{"compound": "triclinic Ag2CdHgAs2S6", "space_group": "P1, triclinic", "method": "DFT-LDA", "average volume per atom [Å^3/atom]": 21}
{"compound": "orthorhombic intermetallic CoAg2Cu", "space_group": "Ama2, orthorhombic", "system": "+1% axial strain in the [010] direction", "method": "EAM (force field)", "average volume per atom [Å^3/atom]": 15}
{"compound": "rhombohedral CoNi2TeO6", "space_group": "R3, rhombohedral", "method": "MACE-MPA-0 (machine-learned potential)", "average volume per atom [Å^3/atom]": 11}
{"compound": "KTaO3", "space_group": "Pm-3m", "system": "+0.8% biaxial strain in the (111) plane", "method": "MACE-MPA-0 (machine-learned potential)", "average volume per atom [Å^3/atom]": 13, "lab value": "unstrained KTaO3 (Pm-3m): volume 12.69 Å³/atom (298 K, diffraction)"}
{"compound": "Ru2CuAl6", "space_group": "C2/m", "system": "at 2.5 GPa", "method": "GGA-PBE", "average volume per atom [Å^3/atom]": 14}
{"compound": "hexagonal yttrium nitride (YN)", "space_group": "P6_3/mmc, hexagonal", "system": "starting from the NiAs-type structure", "method": "PET-OMAD-S (machine-learned potential)", "average volume per atom [Å^3/atom]": 15, "lab value": "YN (Fm-3m): volume 14.50 Å³/atom (diffraction)"}
{"compound": "monoclinic Al3B5As8", "space_group": "Cm, monoclinic", "system": "(010) plane strained biaxially by -1%", "method": "DFT-LDA", "average volume per atom [Å^3/atom]": 17}
{"compound": "rhombohedral intermetallic MgAl", "space_group": "R-3m, rhombohedral", "method": "GGA-PBEsol", "average volume per atom [Å^3/atom]": 19}